Simulation summary

Within PBE, rhombohedral LiAgCl₂ in R-3m (under uniaxial strain of +0.8% in the [1-100] direction) is found to have a calculated band gap of 2.59 eV.
trigonal Na₂CuClBr₂ in P3m1 (lattice fixed to that of Ag₂CuClBr₂) was studied in PBE, where its calculated band gap equals 1.53 eV.
When Ga0.5In0.5As (alloy) is measured, the band gap is 0.8 eV (polycrystal, 100 K, direct, n = 5e16 to 2.5e18 cm-3, photoconductivity). Within HSE06, trigonal InGaAs₂ in P3m1 is found to have a calculated band gap of 0.47 eV.
Within PBEsol, Fe2NCl in P3m1 is found to have a calculated band gap of 0.00 eV.
Within PBE, monoclinic Ag₂In₂Sn in Cm ((100) in-plane biaxial strain of -1%) is found to have a calculated band gap of 0.00 eV.
When Si0.5Ge0.5 (alloy, amorphous) is measured, the optical gap is 1.43 eV (film, hydrogenated a-Si,Ge:H, about 50 at.% Ge, magnetron sputtered, Tauc plot). trigonal SiGe in P3m1 (uniaxial strain ∥ [0001]: +2%, transverse dimensions constant) was studied in HSE06, where its calculated band gap equals 1.01 eV.
As measured, SnSe2 (P-3m1) has an optical gap of 1.21 eV (300 K, piezoreflectance). 1T-SnSe₂ was studied in B3PW91, where its calculated band gap equals 1.33 eV.
Zn5S3SeTe in R3m was studied in r²SCAN0, where its calculated band gap equals 2.11 eV.
HfZrO4 in Cmmm (+0.5% biaxial strain in the (001) plane) was studied in PBE, where its calculated band gap equals 3.55 eV.
trigonal Ge₂SbGaTe₅ in P3m1 ((0001) in-plane biaxial strain of -1.6%) was studied in PBE, where its calculated band gap equals 0.00 eV.
Within PBEsol, CoCrO4 in Pnma (+3% shear strain between [001] and [100]) is found to have a calculated band gap of 0.00 eV.
Within HSE03, tetragonal PbZnO₂ in P4mm is found to have a calculated band gap of 2.53 eV.
Within PBE, an ultrathin sheet of Ti₂SSe₃ (uniaxially strained in-plane by +1.5%, normal to a shortest lattice vector) is found to have a calculated band gap of 0.00 eV.
In the lab, LaLuO3 (Pnma) shows an optical gap of 5.6 eV (at an unstated temperature, on a single crystal). Within r2SCAN, LaLuO3 in P3m1 is found to have a calculated band gap of 4.32 eV.
I-AuBr in I41/amd (+3.6% shear strain between [001] and [100]) was studied in GW (G0W0@PBEsol), where its calculated band gap equals 2.35 eV.
Within GLLB-SC, trigonal Mo₂SeTe₃ in P3m1 ((0001) in-plane biaxial strain of +0.75%) is found to have a calculated band gap of 0.72 eV.